DFT results

Tl2SCl6 (Immm, #71), in the unit cell of K2SCl6 by HSE06 hybrid DFT -> calculated band gap 2.94 eV
Zn4RbP3 (R-3m, #166) by PET-OMat-S+D3(BJ) (machine-learned potential) -> formation energy -0.27 eV per atom
Rh3NiSi8 (Pm-3m, #221) by GGA-PBEsol -> formation energy -0.56 eV per atom
CaY2Cu (P4/mmm) by SevenNet-0 (machine-learned potential) (remark: without LO-TO splitting) -> highest zone-center phonon 136 cm⁻¹
rubidium aluminate (RbAlO2) (I-42d, #122) by DFT-LDA -> hole mass (harmonic mean over directions) 1.767 m_e
strontium monotelluride (SrTe) (P6_3/mmc, #194), -1.2% [11-20] uniaxial strain by HSE06 hybrid DFT -> calculated band gap 2.57 eV; vs measured: unstrained SrTe (Fm-3m): smallest direct gap 3.6 eV (optical spectroscopy)
PtCu2Al (P2/m) by r2SCAN meta-GGA -> lattice constant a 4.355 Å, lattice constant b 2.785 Å, lattice constant c 4.541 Å, density 11.02 g/cm³, mean distance to the nearest neighbour 2.585 Å, β of the conventional cell 107.2 °
ordered Ga0.5Al0.5As (P2_1/m, #11) by HSE06 hybrid DFT (remark: doubtful: it includes the strain energy of another functional's geometry) -> formation energy -0.34 eV per atom
IrLaAs (I4_1md, #109), -1% equibiaxial strain in (100) by r2SCAN meta-GGA -> lattice constant c 14.78 Å, density 10.22 g/cm³, mean distance to the nearest neighbour 2.694 Å, shortest distance from As to its first shell of neighbours 2.436 Å, longest distance from As to its first shell of neighbours 2.463 Å, strain normal to the (100) plane 1.261 %
Mo8W (I4/mmm, #139), +1.2% equibiaxial strain in (100) by GGA-PBEsol (remark: without LO-TO splitting) -> highest zone-center phonon 258 cm⁻¹
Zn4InMg3Ca2 (C222, #21) by GGA-PBEsol -> volume 21.7 Å³ per atom
SnMn3Ge2 (P6/mmm, #191) by TM -> magnetic moment 0.99 μB per atom
ordered In0.5Al0.5As0.25Sb0.75 (Pmm2, #25) by HSE12s+SOC -> calculated band gap 0.81 eV
Mg4PtAu3Sb4 (P-43m) by DFT-LDA -> energy of mixing from MgPtSb and MgAuSb in the F-43m structure -26.96 meV/atom
Ga2ZrGe (P4/mmm, #123) by HSE06 hybrid DFT -> density of states within about 0.2 eV of the Fermi level 0.365 states/eV per atom, shear modulus (Hill average) 32.48 GPa, Young's modulus (Hill average) 88.26 GPa, elastic constant C11 141.3 GPa, elastic constant C12 79.77 GPa, elastic constant C13 94.10 GPa
elemental selenium (Se) (P2_1, #4) by DFT-LDA -> calculated band gap 0.51 eV; vs measured: Se (grey (trigonal), P3121): band gap 1.8 eV
Pd2LaCaAs2 (P-3m1, #164), +2.4% [11-20] uniaxial strain by HSE12s+SOC -> volume 22.0 Å³ per atom
InScLiCa (F-43m, #216) by SevenNet-l3i5 (machine-learned potential) (remark: without LO-TO splitting) -> highest zone-center phonon 207 cm⁻¹
ordered Sn0.5Ge0.1Si0.4 (Imm2, #44) by TASK -> hole mass (harmonic mean over directions) 0.116 m_e
SrGeP2 (I-42d, #122) by GGA-PBEsol (remark: without LO-TO splitting) -> highest zone-center phonon 389 cm⁻¹
Cd3Sc3Bi3SeS2 (Cm) by GGA-PBEsol -> density of states within about 0.4 eV of the Fermi level 0.454 states/eV per atom
Al4Cu5Ta (P4/mmm, #123) by GGA-PBEsol -> bulk modulus 147 GPa
Hg5Se4Te (R3m), -2.4% uniaxial strain along [0001] by TM -> calculated band gap 0.00 eV
Al2GaAs2Sb (I-4m2, #119), pressure: 3 GPa by RS-DDH -> calculated band gap 1.61 eV
SnHfGe2O8 (Cmmm, #65) by DFT-LDA (remark: doubtful: it includes the strain energy of another functional's geometry) -> formation energy -2.47 eV per atom
AuNiTi2 (P4mm, #99) by MACE-MPA-0 (machine-learned potential) -> bulk modulus 146 GPa
TlZr2 (I4/mmm, #139) by GGA-PBEsol -> density of states within about 0.2 eV of the Fermi level 1.003 states/eV per atom, mean Fermi velocity 3.317 10⁵ m/s, elastic constant C11 115.8 GPa, elastic constant C12 128.1 GPa, elastic constant C13 89.14 GPa, elastic constant C33 102.8 GPa
AlNbZrC (P-3m1, #164) by HSE06 hybrid DFT -> formation energy -0.72 eV per atom
PtSeTe (P-3m1, #164), -1.5% [1-100] uniaxial strain by r2SCAN+D3(BJ) -> lowest optical phonon at the zone centre (negative if imaginary) 35.22 cm⁻¹
Y2AgO2 (I4/mmm) by r2SCAN+D3(BJ) -> volume 17.9 Å³ per atom
In3Al3Sb2As4 (P3m1), at 1 GPa by PET-OMAD-S+D3(BJ) (machine-learned potential) (remark: without LO-TO splitting) -> highest zone-center phonon 372 cm⁻¹
Pb6SSe3Te2 (Pmm2, #25) by SevenNet-0 (machine-learned potential) (remark: without LO-TO splitting) -> highest zone-center phonon 164 cm⁻¹